compound	space group	system	functional	remark	result	expt.
Co1 Hf2 N2	I4/mmm, no. 139	-	PET-OMat-S (machine-learned potential)	-	bulk modulus 238 GPa	-
ordered In0.25Al0.75P0.25As0.75	P3m1, no. 156	neutral aluminum vacancy (site 1 of 3), 32-atom cell, from the pure elements	r2SCAN+D3(BJ)-ATM	-	E_form 4.68 eV	-
Co3 Fe4 Pd1	I4/mmm, no. 139	rhodium at the cobalt position (next to 4 Co and 8 Fe), 1 in 12	r²SCAN	-	DOS near EF (about ±0.4 eV) 0.620 states/eV per atom; degree of spin polarisation around EF -57.52 %; total spin magnetic moment of the cell 71.83 μB; highest spin moment of any atom 3.204 μB	-
Co1 Fe2 Ni2 Pt1	P4mm, no. 99	(110) surface plane, 5.5 Å film	HISS	-	theoretical energy gap 0.00 eV	-
Au1 Ru1 Ti2	P4/mmm, no. 123	(110) surface plane, 10.7 Å film	HSE06	doubtful	DOS near EF (about ±0.2 eV) 0.643 states/eV per atom	-
ordered Sr0.5Ca0.5CuP	P-3m1, no. 164	(11-20) surface plane, 6.0 Å film	r2SCAN+rVV10	-	valence band maximum below the vacuum level 3.97 eV	-
Al3 Co1 Sn2 Zr3	P-62m, no. 189	(10-10) surface plane, 6.0 Å film	r²SCAN	-	surface energy per unit area 1.11 J/m²	-
lead palladium oxide	Imma, no. 74	-	r²SCAN	-	unit-cell edge length a 5.464 Å; cell length b 9.455 Å; lattice parameter c 4.714 Å	a = 5.46 Å (powder XRD, on the paper's own axes)
Ag1 Au1 Mg1 Y1	-	(110) slab, about 7 Å thick, with Cu for the outermost Ag	HSE06	-	DOS near EF (about ±0.2 eV) 0.466 states/eV per atom	-
CuPtF6	P-1	Cr substituting for Pt, 1 in 6	HSE06	-	theoretical highest occupied to lowest unoccupied eigenvalue gap 2.468 eV; total spin magnetic moment of the cell 8 μB; highest spin moment of any atom 1.724 μB	-
Nb3 O10 Sr4	I4/mmm, no. 139	neutral strontium vacancy (12-fold site), 34-atom cell, from the pure elements	PET-OMAD-S (machine-learned potential)	-	E_form 2.25 eV	-
ordered Cd0.375Hg0.625O	P1, no. 1	-	r2SCAN+D3(BJ)	doubtful	hole effective mass mh* harmonically averaged over directions 1.466 m0	-